Simulation summary

Task: estimate the PBE result for wurtzite InAs [P63mc] (remark: without LO-TO splitting).
Answer: maximum zone-center phonon frequency (no LO-TO splitting) 201 cm⁻¹
Experimentally, InAs (P63mc) has a highest zone-centre phonon of 217.2 cm⁻¹ (nanostructure, 78 K, Raman scattering).

Q: What does MEAM (force field) give for Pd3Fe [Pmmn, No. 59] (remark: without LO-TO splitting)?
A: The maximum zone-center phonon frequency (no LO-TO splitting) is 197 cm⁻¹.

Q: What does PET-OMAD-S (machine-learned potential) give for In4Al2P3Sb2As [Cm] (remark: without LO-TO splitting)?
A: The maximum zone-center phonon frequency (no LO-TO splitting) is 408 cm⁻¹.

Q: What does SevenNet-l3i5 (machine-learned potential) give for Mg2GeCoO4 [R3m, No. 160] (remark: without LO-TO splitting)?
A: The maximum zone-center phonon frequency (no LO-TO splitting) is 610 cm⁻¹.

Task: estimate the MACE-MPA-0 (machine-learned potential) result for LaRu3Si2 [P6/mmm, No. 191] (uniaxial strain ∥ [0001]: +3%, transverse dimensions constant) (remark: without LO-TO splitting).
Answer: maximum zone-center phonon frequency (no LO-TO splitting) 348 cm⁻¹

Task: estimate the GFN1-xTB (tight binding) result for SiGe [I-4m2] (remark: without LO-TO splitting).
Answer: maximum zone-center phonon frequency (no LO-TO splitting) 433 cm⁻¹
Measurements on Si0.5Ge0.5 (diamond-type random alloy, Fd-3m) find a highest zone-centre phonon of 490 cm⁻¹ (film, 300 K, Raman scattering).

Task: estimate the PBEsol result for Sc2InN3 [P-3m1, No. 164] (remark: without LO-TO splitting).
Answer: maximum zone-center phonon frequency (no LO-TO splitting) 617 cm⁻¹

Q: What does PBE+D3(BJ) give for HfZrS2Se2 [Pm] (+1.6% uniaxial strain along [010]) (remark: without LO-TO splitting)?
A: The maximum zone-center phonon frequency (no LO-TO splitting) is 302 cm⁻¹.

Task: estimate the PBEsol result for ScB3N4 [P3m1] (remark: without LO-TO splitting).
Answer: maximum zone-center phonon frequency (no LO-TO splitting) 1133 cm⁻¹

Task: estimate the PBE result for SnSiGe2 [P3m1, No. 156] ((0001) plane strained biaxially by +3%) (remark: without LO-TO splitting).
Answer: maximum zone-center phonon frequency (no LO-TO splitting) 330 cm⁻¹

Q: What does PET-OMAD-S (machine-learned potential) give for TiTaGe2 [Pmm2, No. 25] (remark: without LO-TO splitting)?
A: The maximum zone-center phonon frequency (no LO-TO splitting) is 320 cm⁻¹.

Q: What does PET-OMAD-S (machine-learned potential) give for Mg6S3Se2Te [Cm, No. 8] (remark: without LO-TO splitting)?
A: The maximum zone-center phonon frequency (no LO-TO splitting) is 350 cm⁻¹.